{"compound": "SnGeSi₆", "space_group": "Pmm2", "system": "pressurized to 2 GPa", "method": "HSE06 hybrid DFT", "calculated energy gap [eV]": 0.73}
{"compound": "MgCdO₂", "space_group": "R3m", "system": "pressurized to 4 GPa", "method": "r2SCAN meta-GGA", "remark": "without LO-TO splitting", "highest optical phonon frequency at Γ [1/cm]": 599}
{"compound": "MgYAu4", "space_group": "F-43m", "method": "rVV10", "formation energy from the elements [eV per atom]": -0.47}
{"compound": "CuZrSe₂", "space_group": "P3̄m1", "method": "HSE06 hybrid DFT", "calculated energy gap [eV]": 0.00}
{"compound": "LaInSe₂", "space_group": "R3m", "method": "HSE06 hybrid DFT", "remark": "without LO-TO splitting", "highest optical phonon frequency at Γ [1/cm]": 154}
{"compound": "Ga₂Sb₂Te₅Se", "space_group": "Cm", "method": "PET-OMat-S+D3(BJ) (machine-learned potential)", "lowest optical phonon frequency at Γ (imaginary shown as negative) [1/cm]": 13.97}
{"compound": "PtAg₂Cu₄", "space_group": "I4/mmm", "method": "MACE-MPA-0 (machine-learned potential)", "formation energy from the elements [eV per atom]": 0.10}
{"compound": "In2O3", "space_group": "P31c", "experiment": "In2O3 (R-3c): volume 12.61 Å³/atom (diffraction)", "method": "r2SCAN meta-GGA", "average volume per atom [Å3/atom]": 13.6}
{"compound": "Lu2Ga", "space_group": "I4/mmm", "method": "r2SCAN meta-GGA", "ρ_0λ within the basal plane [10⁻¹⁶ Ω m²]": 14.28, "out-of-plane (c-axis) ρλ product [10⁻¹⁶ Ω m²]": 33.29}
{"compound": "AuMn₂Zn", "space_group": "I4̄m2", "method": "DFT (PBEsol)", "remark": "not the ground state", "net magnetic moment μ [μB per atom]": 1.75}
{"compound": "Co₄Cu₅", "space_group": "I4/mmm", "system": "using the Co₄Pt₅ cell parameters", "method": "DFT-LDA", "net magnetic moment μ [μB per atom]": 0.75}
{"compound": "HfNb₂N₃", "space_group": "P6̄m2", "method": "r2SCAN meta-GGA", "ρ_ab (phonon-limited, 300 K) [μΩ·cm]": 37.08, "phonon resistivity ρ_ph parallel to c at room temperature [μΩ·cm]": 82.74, "λ_ep": 0.453, "electron mean free path λ (300 K) [nm]": 5.843}